Simulation summary

CdIn (Pm-3m)
functional: GGA-PBE
volume: 25.9 Å³/atom

Li2TiF6 (P42/mnm), -1.5% uniaxial strain along [100]
functional: r²SCAN
volume: 10.5 Å³/atom
experimental value: unstrained Li2TiF6 (P42/mnm): volume 10.64 Å³/atom (diffraction)

TiNbAl6 (C2/m)
functional: r²SCAN
volume: 15.7 Å³/atom

BrCu (P63mc)
functional: GFN1-xTB (tight binding)
volume: 24.5 Å³/atom
experimental value: volume 23.77 Å³/atom (diffraction)

Mg3Se2Te (P3m1), -1.5% biaxial strain in the (0001) plane
functional: WC
volume: 28.3 Å³/atom

Al13Os4 (C2/m)
functional: PET-OMAD-S (machine-learned potential)
volume: 15.2 Å³/atom

InLi2Pb (Fm-3m)
functional: PBEsol+D3(BJ)
volume: 18.8 Å³/atom

Al3O6Sc (Cm)
functional: WC
volume: 10.3 Å³/atom

Al4IrNiRu2 (R-3m)
functional: LDA
volume: 12.6 Å³/atom

2H-BaMnO3 (P63/mmc), spins antiparallel between neighbouring (0001) planes
functional: GGA-PBE
volume: 14.0 Å³/atom
experimental value: BaMnO3 (P63/mmc): volume 13.54 Å³/atom (diffraction)

CoCs2S2 (Ibam)
functional: GGA-PBEsol
volume: 29.7 Å³/atom

ε-Fe
functional: PW91
remark: doubtful
volume: 10.3 Å³/atom
experimental value: Fe (Im-3m): volume 11.64 Å³/atom (10 K, diffraction)

ordered Hf0.125Zr0.875N (C2/m), (001) biaxial strain, ε = -1.5%
functional: MACE-MPA-0 (machine-learned potential)
volume: 12.0 Å³/atom

CoO4Rh2 (Fd-3m)
functional: PET-OMat-S (machine-learned potential)
volume: 11.3 Å³/atom

CSi5Sn2 (Cmm2), under uniaxial strain of -1.5% in the [010] direction
functional: GGA-PBEsol
volume: 20.1 Å³/atom

ordered Ge0.5SiSn0.5C (Cm), (100) biaxial strain, ε = -0.75%
functional: GGA-PBEsol
volume: 14.9 Å³/atom

ordered SnS1.75Se0.25 (R3m), under uniaxial strain of -0.75% in the [1-100] direction
functional: PET-MAD-S 1.6 (machine-learned potential)
volume: 23.9 Å³/atom

ordered In0.5Al0.5Sb (P3m1), (0001) biaxial strain, ε = +1%
functional: PET-OMAD-S+D3(BJ) (machine-learned potential)
volume: 31.0 Å³/atom

Co2Ti2SiGe (P-6m2)
functional: GGA-PBE
volume: 13.7 Å³/atom

CGe5Si6 (P3m1), at 6 gigapascals
functional: MACE-MPA-0 (machine-learned potential)
volume: 18.7 Å³/atom

In3AlP4 (Cm)
functional: GGA-PBE
volume: 24.8 Å³/atom

Ge3Ni3PtSi (Pm), (001) biaxial strain, ε = +1.6%
functional: GGA-PBE
volume: 14.5 Å³/atom

CSi5 (P31m)
functional: GFN1-xTB (tight binding)
volume: 17.9 Å³/atom

SiO2 (P3121), at 9 GPa
functional: non-SCC DFTB (tight binding)
volume: 10.3 Å³/atom
experimental value: SiO2 (P3221) at ambient pressure: volume 12.54 Å³/atom (diffraction)

zinc-blende GaP (F-43m)
functional: PET-OMat-S (machine-learned potential)
volume: 20.9 Å³/atom
experimental value: volume 20.24 Å³/atom (diffraction)

nickeline (AsNi) (P63/mmc), (0001) biaxial strain, ε = -2%
functional: GGA-PBE
volume: 14.3 Å³/atom
experimental value: unstrained AsNi (P63/mmc): volume 14.07 Å³/atom (diffraction)

AgBi2In (Immm), (001) biaxial strain, ε = +1%
functional: GGA-PBE
volume: 28.9 Å³/atom

HfVN2 (P-6m2)
functional: GGA-PBEsol
volume: 11.8 Å³/atom

CuInO (Cmme), at 15 gigapascals
functional: PET-OMat-S (machine-learned potential)
volume: 13.4 Å³/atom

BiGaGe2Te5 (R3m)
functional: LDA
volume: 27.8 Å³/atom

ordered FeS0.5Se0.5 (P-6m2), at 4 gigapascals
functional: LDA
volume: 12.1 Å³/atom

AlB2-type B2Hf, under uniaxial strain of +1.6% in the [0001] direction
functional: r²SCAN
volume: 10.0 Å³/atom
experimental value: unstrained B2Hf (P6/mmm): volume 9.90 Å³/atom (diffraction)